Calculated properties

formula, space group, theory, remark, calculated VBM–CBM gap [eV], measured
Sc3Au3Sb4, I-43d, HSEsol, -, 0.84, -
CaLa2CeN4, C2/m, HSE, -, 1.64, -
orthorhombic germanium(II) telluride, -, HSE, -, 0.57, GeTe (amorphous): optical gap 0.7 eV (amorphous)
Dy2S3, R-3c, HSE, 4f levels left out, 3.41, "Dy2S3 (Th3P4 type, I-43d): optical gap 3.0 eV (approximate absorption edge, composition near Dy2S3)"
magnesium selenate, Imma, HSE, -, 5.24, -
tungsten(IV) sulfide, P6_3/mmc, DD-r2SCANH with spin-orbit coupling, -, 1.24, band gap 1.38 eV
LuAu2ScS4, Pmc2_1, r2SCANh, -, 2.57, -
CuGaSi2P4, I-42m, HSE06+D3, -, 1.18, -
CsKHgGe, Ama2, DD-r2SCANH with spin-orbit coupling, -, 0.83, -
In2SeS2, I4_1md, HSE, -, 2.70, -
Ag2ZnSiO4, C222_1, r²SCAN, -, 1.19, -
NdCdPO, P4/nmm, r²SCAN, 4f levels left out, 1.72, -
La3YO6, R-3, DD-r2SCANH with spin-orbit coupling, -, 6.36, -
Au2InGaTe4, I222, HSE, -, 1.19, -
Pd2PtCd2In, Pmc2_1, r²SCAN, -, 0.00, -
Sc6IrO12, R-3, r²SCAN, -, 0.95, -
K4ZnSeS2, P-1, HSE, -, 3.00, -
SrMg(TeO3)2, Pnma, DD-RSH-CAM with spin-orbit coupling, -, 4.54, -
Bi2MoO6, Pca21, r2SCANh, -, 3.17, band gap 2.6 eV (photocatalyst sample)
Mg3Al4C4S, P6_3/mmc, HSE, -, 1.64, -
Bi2Sb, P-3m1, r2SCAN+rVV10, -, 0.00, -
Li2CdZnGa6As8, Pmm2, HSE, -, 0.90, -
zinc monoxide, P6_3mc, DD-RSH-CAM with spin-orbit coupling, -, 3.81, "ZnO (hexagonal, P63mc): band gap 3.35 eV"
Mg3Zn3Mn2Mo7ON14, P3m1, HSE, -, 1.19, -
MoTeSe, P6_3mc, DD-r2SCANH with spin-orbit coupling, -, 1.09, -
BaPbV2O7, P21/c, r2SCAN+rVV10, -, 3.34, -
NaMg6InO8, Fm-3m, r2SCANh, -, 5.29, -
ZnInON, Pca21, TASK, -, 1.20, -
Li2Cu7V3Te12, Cmm2, r2SCANh, -, 0.80, -
HfTiSn2O6, R3, DD-RSH-CAM with spin-orbit coupling, -, 3.35, -
HgBeTe2, Pna21, HSE, -, 1.89, -
GeAsTe3, R-3, HSE, -, 1.52, -